{"compound": "RhAuAg₄", "space_group": "Pmmm, No. 47", "method": "r²SCAN", "volume [Å³ per atom]": 16.7}
{"compound": "BaSrZnTeO₆", "space_group": "Cm, No. 8", "method": "SevenNet-0 (machine-learned potential)", "max. Γ phonon freq. (computed cell) [cm^-1]": 662.5}
{"compound": "CsRbSn2O3", "space_group": "R-3m", "method": "r2SCAN+rVV10", "me* [m_0]": 0.30}
{"compound": "RbGaAsH", "space_group": "P3m1, No. 156", "system": "using the RbAlAsH cell parameters", "method": "optPBE-vdW", "calculated direct band gap [eV]": 0.724}
{"compound": "SbNS₂Cl₆", "space_group": "Immm, No. 71", "system": "under 2 GPa pressure", "experiment": "SbNS2Cl6 (Immm) at ambient pressure: volume 26.22 Å³/atom (diffraction)", "method": "r2SCAN+D3(BJ)", "volume [Å³ per atom]": 23.1}
{"compound": "La₃Sb₂Te", "space_group": "P3̄m1, No. 164", "method": "DFT-LDA", "calculated energy band gap [eV]": 0.00}
{"compound": "Mg₂CdZnS₄", "space_group": "P4̄2m, No. 111", "method": "r2SCAN+D3(BJ)-ATM", "lowest optical-branch frequency at the BZ center (negative for an imaginary mode) [cm^-1]": 69.66, "ε∞ (isotropic average)": 4.544, "polarization-averaged long-wavelength refractive index": 2.132, "ne − no": -0.028}
{"compound": "Sc₃SeS", "space_group": "P2/m, No. 10", "method": "r²SCAN", "average Sc-site bond length (6 nearest neighbors) [Å]": 2.870}
{"compound": "HfMo₃Se₂Te₆", "space_group": "P3m1, No. 156", "method": "r2SCAN+rVV10+SOC", "calculated energy band gap [eV]": 0.00}
{"compound": "MgVI₄", "space_group": "R3̄m, No. 166", "method": "r2SCAN+D3(BJ)", "volume [Å³ per atom]": 33.4}
{"compound": "Li₄AgAu₃Se₄", "space_group": "C2/m, No. 12", "method": "r²SCAN", "remark": "doubtful: it relaxed to a cell whose proportions differ from the given one's by over 8%", "bulk elastic modulus [GPa]": 34}
{"compound": "PbO2", "space_group": "Fm-3m", "experiment": "PbO2 (P42/mnm): volume 13.88 Å³/atom (diffraction)", "method": "MS1", "volume [Å³ per atom]": 12.8}
{"compound": "Cd₆TeS₄Se", "space_group": "Cm, No. 8", "method": "B1WC", "calculated direct band gap [eV]": 1.740}
{"compound": "ordered Sc₀.₅Ga₀.₅N", "space_group": "R3̄m, No. 166", "system": "+2% strain along [0001], no Poisson relaxation", "method": "WC", "strain energy [meV/atom]": 5.566, "applied uniaxial stress (σ > 0 for tension) [GPa]": 8.412}
{"compound": "CoPt₃Al₄", "space_group": "R3, No. 146", "method": "r²SCAN", "calculated density [g/cm^3]": 11.21, "mean distance to the closest neighbouring atom [Å]": 2.490, "lattice constant a [Å]": 6.817, "lattice constant c [Å]": 8.301, "mean nearest-neighbour (NN) distance of platinum for a coordination number of 7 [Å]": 2.585, "mean nearest-neighbour (NN) distance of cobalt for a coordination number of 7 [Å]": 2.554}
{"compound": "RbCu3TeSe", "space_group": "P3m1", "method": "HSE", "volume [Å³ per atom]": 31.3}